DFT results

Li₂ScGaBr₆ in #146 was studied in r2SCAN+rVV10, where its volume per atom equals 26.4 Å3/atom.

Sr₂Au₆ZnSn in #12 was studied in DFT-r2SCAN, where its volume per atom equals 24.1 Å3/atom.

Cu2Zn3(SO4)2(OH)6·4H2O in P-1 was studied in r2SCAN+U, where its volume per atom equals 9.2 Å3/atom.

Within DFT-r2SCAN, cubic Laves phase EuAl₂ is found to have a volume per atom of 21.7 Å3/atom.

Within r2SCAN+rVV10, Li₂MgZrTe₄ in #10 is found to have a volume per atom of 25.8 Å3/atom.

MgZrTi in Cmcm was studied in DFT-r2SCAN, where its volume per atom equals 21.2 Å3/atom.

Nb₄MnSi in #124 was studied in DFT-r2SCAN, where its volume per atom equals 16.4 Å3/atom.

Within r2SCAN+rVV10, Cs₂CdSnBr₆ in #225 is found to have a volume per atom of 35.8 Å3/atom.

Within DFT-r2SCAN, Rb4NaMg3F12 in Im-3m is found to have a volume per atom of 14.2 Å3/atom.

Within DFT-r2SCAN, Ti₂Pt₉Al in #123 is found to have a volume per atom of 14.9 Å3/atom.

Tl₂InNpI₆ in #146 was studied in r2SCAN+rVV10, where its volume per atom equals 45.8 Å3/atom.

MnPd₃As₂ in #2 was studied in DFT-r2SCAN, where its volume per atom equals 15.7 Å3/atom.

Co₂ZrGe in #225 was studied in DFT-r2SCAN, where its volume per atom equals 13.7 Å3/atom.

MgZr4SnC2 in P-6m2 was studied in DFT-r2SCAN, where its volume per atom equals 18.6 Å3/atom.

C₆H₁₄N₄O₆Zn in #2 was studied in r2SCAN+rVV10, where its volume per atom equals 8.8 Å3/atom. Experiment gives it a volume of 9.57 Å³/atom (297 K, diffraction).

Fe6RhIr in P4/mmm was studied in DFT-r2SCAN, where its volume per atom equals 12.7 Å3/atom.

Au₃NbTe₂Se₂ in #35 was studied in r2SCAN+rVV10, where its volume per atom equals 28.4 Å3/atom.

Within DFT-r2SCAN, Zr2AuZn6 in P-3m1 is found to have a volume per atom of 16.3 Å3/atom.

Within r2SCAN+rVV10, Fr₂Rh₃S₄ in #69 is found to have a volume per atom of 26.1 Å3/atom.

Within r2SCAN+U+rVV10, CuNi₂(SeO₃)₂Cl₂ in #12 is found to have a volume per atom of 14.1 Å3/atom.

Within r2SCAN+U, Mn₂(CO₃)₃ in #1 is found to have a volume per atom of 12.9 Å3/atom.

TaNb2Te4S2 in P3m1 was studied in r2SCAN+rVV10, where its volume per atom equals 25.3 Å3/atom.

Ba₂FeTeO₆ in #12 was studied in r2SCAN+U, where its volume per atom equals 14.3 Å3/atom.

Within DFT-r2SCAN, KNbWO₆ in #46 is found to have a volume per atom of 15.8 Å3/atom.